{"formula": "CaAl2O4", "sg": "C2, #5", "xc": "r2SCAN", "computed band gap [eV]": 4.95}
{"formula": "Na2BeSe2", "sg": "Ibam", "xc": "HSE06", "computed band gap [eV]": 3.89}
{"formula": "Li4ZnSeS2", "sg": "I-4m2, #119", "xc": "r2SCAN", "computed band gap [eV]": 3.01}
{"formula": "La2CBr2", "sg": "R-3m, #166", "xc": "HSE06+D3", "computed band gap [eV]": 1.01}
{"formula": "ordered Rb1.5K0.5PdO2", "sg": "C2, #5", "xc": "r2SCAN", "computed band gap [eV]": 1.60}
{"formula": "ZnCl2", "sg": "R-3m", "xc": "HSE06", "computed band gap [eV]": 5.85}
{"formula": "Sb2O2(SO4)", "sg": "C2", "xc": "HSE06", "computed band gap [eV]": 4.98}
{"formula": "InBr", "sg": "Fm-3m", "xc": "HSE06", "computed band gap [eV]": 1.59, "measured": "InBr (Cmcm): band gap 2.13 eV (an indirect exciton gap, at 2 K, by wavelength-modulated absorption, on a single crystal)"}
{"formula": "Ca2PBr", "sg": "R-3m, #166", "xc": "r2SCAN", "computed band gap [eV]": 1.91}
{"formula": "CsHSe", "sg": "P4/nmm", "xc": "HSE06", "computed band gap [eV]": 3.32}
{"formula": "CaTiSiO5", "sg": "C2/c", "xc": "DD-r2SCANH", "computed band gap [eV]": 5.70}
{"formula": "K3Ag3As2", "sg": "R-3m, #166", "xc": "r2SCAN", "computed band gap [eV]": 1.39}